Simulation summary

DFT-PBE predicts that ZnBi (space group Pbca) has a volume per atom of 28 A^3/atom. Experimentally, ZnBi (P63mc) has a volume of 33.44 Å³/atom (diffraction).

DFT-PBE predicts that Nb1 O5 V1 (space group No. 1) has a volume per atom of 14 A^3/atom.

DFT-PBE gives Co2 Cu1 (space group No. 139) a volume per atom of 11 A^3/atom.

DFT-PBE predicts that cuprostibite (Cu2Sb) has a volume per atom of 17 A^3/atom. Measurements on it find a volume of 16.28 Å³/atom (diffraction).